First-principles data

formula; space group; case; lab value; functional; result
rhombohedral zinc silicon nitride; #160; -; -; PBEsol; calculated smallest direct gap 0.684 eV
MgHg2S3; Cc; +1.2% uniaxial strain along [010]; -; B3PW91; calculated smallest direct gap 1.876 eV
monoclinic Sr₂ScNbO₆; #12; +1.2% shear strain between [001] and [010]; -; SCAN0; calculated smallest direct gap 5.668 eV
r-BS; R-3m; -; -; r²SCAN+D3(BJ); calculated smallest direct gap 3.387 eV
Ga2AlP2As; Cm; -; -; HSE06; calculated smallest direct gap 2.272 eV
orthorhombic In₃AlP₂As₂; #38; +1.5% uniaxial strain along [001]; -; DD-r²SCANH; calculated smallest direct gap 1.424 eV
orthorhombic SrLuAuSTe₂; #63; -; -; PBE0; calculated smallest direct gap 2.190 eV
tetragonal silver aluminum telluride; #115; -; AgAlTe2 (I-42d): band gap 2.27 eV (300 K, room-temperature measurement quoted from Tell et al.); ωB97X; calculated smallest direct gap 5.638 eV
Sr2Cu2MgO2S2; I4/mmm; -; -; HSE06; calculated smallest direct gap 2.849 eV
monoclinic In₃GaP₃As; #6; at 4 GPa; -; N12-SX; calculated smallest direct gap 1.743 eV
CuF3; P6322; -1% biaxial strain in the (10-10) plane; -; sX-LDA; calculated smallest direct gap 0.335 eV
trigonal rubidium hexachlorozirconate; #164; -; -; GW (G₀W₀@HSE06); calculated smallest direct gap 6.640 eV
hexagonal Ga₃AsSb₂; #186; -; -; HISS; calculated smallest direct gap 0.349 eV
orthorhombic InSbS₃; #36; -; -; r²SCAN+D3(BJ); calculated smallest direct gap 1.415 eV
rhombohedral MgCd₂ZnSe₄; #160; -; -; DD-r²SCANH; calculated smallest direct gap 2.350 eV
monoclinic Zn₄S₂SeTe; #6; -; -; HSE06; calculated smallest direct gap 1.971 eV
orthorhombic sulfur dioxide; #26; -; -; rVV10; calculated smallest direct gap 3.961 eV
tetragonal GeSi₄C₄Sn; #82; -; -; HSE06; calculated smallest direct gap 1.875 eV
monoclinic Mo₃S₅Te; #8; -; -; DD-PBE0; calculated smallest direct gap 1.255 eV
monoclinic Ca₂In₃GaTe₈; #6; -; -; evGW0@r²SCAN; calculated smallest direct gap 2.060 eV
rhombohedral Ba₃SnS₄O; #160; -; -; PBEsol+U; calculated smallest direct gap 2.421 eV
trigonal BaTiTa₂O₈; #164; on the lattice of BaTiV2O8; -; MS0; calculated smallest direct gap 3.610 eV
LiMgTeI; P3m1; -; -; mBEEF; calculated smallest direct gap 3.702 eV
hexagonal NaLiS₂; #187; -; -; HISS; "calculated smallest direct gap 3.252 eV; hole conductivity effective mass (directional harmonic mean) 0.841 m0; stiffness matrix element C11 36.60 GPa; stiffness matrix element C12 56.33 GPa; stiffness matrix element C13 -5.12 GPa; stiffness matrix element C33 114.3 GPa"
trigonal SiGe; #156; -; -; HSE06; calculated smallest direct gap 1.388 eV
rhombohedral Cd₃HgS₂Se₂; #160; -; -; r²SCANh; calculated smallest direct gap 1.149 eV
orthorhombic In₂Ga₄AlP₇; #44; -; -; HISS; calculated smallest direct gap 2.351 eV
rhombohedral Al₂NP; #160; at 7.5 GPa; -; HSE06; calculated smallest direct gap 0.334 eV
chalcopyrite CuInS2; I-42d; -; band gap 1.5 eV (tetragonal, direct); Hartree-Fock; calculated smallest direct gap 8.030 eV
rhombohedral Sr₂OS; #166; on the lattice of Ba2OS; -; DD-RSH-CAM; calculated smallest direct gap 4.100 eV
monoclinic Ga₃Al₂AsN₂P₂; #8; -; -; HSE06; calculated smallest direct gap 0.281 eV
trigonal Cd₃SeTe₂; #156; -; -; HSE06; calculated smallest direct gap 1.117 eV